crystal & symmetry & case & functional & remark & result & expt. \\
\hline
K2MnV2O7 & P-42_1m & - & PBE & - & computed largest E_g near the Fermi energy 1.090 eV; computed E_LUMO − E_HOMO 1.090 eV & - \\
(11-20)-oriented CdHgS2 surface & R3m & 8.4 Å film & HSE06 & - & computed bandgap 2.00 eV & - \\
Ta8B3C & P422 & - & TPSS & doubtful: it includes the strain energy of another functional's geometry & formation energy from the elements -0.48 eV/atom & - \\
W3Ge2Si4 & Fmm2 & neutral antisite Ge on the Si sublattice (Ge(Si)) (next to 5 Si and 5 W), 27-atom cell, from the pure elements & PBEsol & - & ΔE_f 0.67 eV & - \\
PdTeSe & P3m1 & (11-20) surface, 9.8 Å film & PET-OMat-S (machine-learned potential) & - & specific surface energy 0.56 J/m² & - \\
CuPt-ordered In2SbAs & R3m & (11-20) surface, 6.8 Å film & RPBE & - & computed smallest valence-to-conduction band gap at the same k-point 0.678 eV & InAs0.50Sb0.50 (alloy, zinc blende, F-43m): band gap = 0.11 eV (film, 5 K, magneto-infrared transmission) \\
(10-10)-oriented Ga3AlIn2N6 surface & P31m & 4.9 Å film & HSE06@PBE & - & E_vac − E_CBM 4.11 eV & - \\
(001)-oriented orthorhombic platinum silicide surface & Pnma & 8.9 Å film & RPBE & doubtful: it includes the strain energy of another functional's geometry & specific surface energy 1.27 J/m² & - \\
GaAlN2 & P4/mmm & neutral missing N atom (v(N)) (next to 4 Al and 2 Ga), under +0.8% of biaxial strain in the (001) plane, 32-atom cell & LDA & doubtful & computed largest E_g near the Fermi energy 0.893 eV & - \\
AlBNSb & P-6m2 & - & PBE+D3(BJ) & - & unit cell dimension a 3.468 Å; density 4.511 g/cm³; mean nearest-neighbour distance 2.002 Å; mean bond length at the Sb site for 3-fold coordination 2.002 Å & - \\
iron palladium & R-3m & neutral antisite Fe on the Pd sublattice (Fe(Pd)), 32-atom cell, Fe-rich & PBE & - & ΔE_f 0.24 eV & - \\
NaAgSc2Te3Se & P4/mmm & - & LDA & doubtful: the cell and its end members may not have kept one structure & alloy formation enthalpy from the P4/mmm parent compounds NaAgSc2Te4 and NaAgSc2Se4 18.59 meV/atom & - \\
Al5InP2As3Sb & P1 & - & r2SCAN & - & mean bond length at the In site for 4-fold coordination 2.619 Å & - \\
hexagonal tungsten carbide & P-6m2 & - & PBE & - & formation energy from the elements -0.20 eV/atom & formation enthalpy = -41 kJ/mol (simple hexagonal metal sublattice, 298 K) \\
AuInTe2 & R3m & - & PET-OMAD-S (machine-learned potential) & - & bulk modulus B_0 46 GPa & - \\
(001)-oriented alpha-PbO2-type tin dioxide surface & - & 10.5 Å film & LAK & - & E_vac − E_CBM 6.43 eV & SnO2 (P42/mnm): electron affinity = 4.8 eV \\